Computed values

With PET-OMAD-S (machine-learned potential), we obtain for monoclinic ordered Ta0.375Nb0.625N [Pm, #6] a ΔE_f of -1.32 eV per atom.
With LDA, we obtain for Ge3SiO8 [P2/m] (+2% biaxial strain in the (100) plane, other dimensions held) a calculated energy gap of 1.72 eV.
With PBEsol, we obtain for TiSiC2 [R3m] a cell volume per atom of 11.6 Å^3/atom.
Calculations on TiW [Cmmm] with PBEsol yield a maximum first-shell Ti–neighbour separation r_max of 2.752 Å.
Calculations on cubic Sr2OsGeO6 [Fm-3m, #225] with PBE (remark: doubtful) yield a highest spin magnetic moment among all atomic sites of 1.313 Bohr magnetons.
Calculations on hcp copper [P63/mmc, #194] (ε_biax = +1.2% in the (11-20) plane) with WC yield an electronic density of states near the Fermi level (within about 0.2 eV) of 0.328 states/eV per atom, a mean Fermi speed of 9.626 10⁵ m/s and an average in-plane stress (tensile positive) of 2.870 GPa.
Calculations on trigonal VSSe [P3m1, #156] (+2% (0001) biaxial strain, out-of-plane dimension fixed) with PBE+D3(BJ) yield a net magnetic moment μ of 0.28 Bohr magnetons per atom.
Calculations on 2H-LiNbS2 [P63/mmc, #194] (uniaxial [11-20] strain of -3.6%, laterally clamped) with PBEsol (remark: without LO-TO splitting) yield a highest phonon wavenumber at q = 0 (without LO–TO splitting) of 489 1/cm.
With PBE, we obtain for wurtzite indium(III) antimonide (ε_biax = +1% in the (10-10) plane) a lattice parameter c of 7.777 Å, a crystal density of 5.310 g/cm3, an average nearest-neighbour interatomic distance of 2.875 Å, a minimum first-shell distance around Sb of 2.875 Å, a maximum first-shell Sb–neighbour separation r_max of 2.901 Å and a lattice strain Δd/d_0 of the (10-10) planes of -0.692 %. As measured, InSb (P63mc) has a = 4.571, c = 7.522 Å (nanostructure, X-ray diffraction). As measured, unstrained InSb (F-43m) has a density of 5.789 g/cm³ (single crystal, 293 K).
With MACE-MPA-0 (machine-learned potential), we obtain for orthorhombic Ba2NbSnO6 [Pmm2, #25] (remark: doubtful) a lowest ω_opt(Γ) (< 0 if imaginary) of 72.38 1/cm.
With PBEsol+U, we obtain for monoclinic MnFeP2O6 [Cm, #8] a highest spin magnetic moment among all atomic sites of 4.637 Bohr magnetons.
Calculations on cubic cesium germanium trichloride with MS2 yield a C44 of 8.73 GPa, a Poisson's ratio (Hill) of 0.284, a longitudinal wave velocity of the polycrystalline aggregate of 3.385 km s⁻¹, a transverse elastic wave velocity in the polycrystal of 1.858 km s⁻¹ and a Debye temperature from elastic constants of 200.3 K.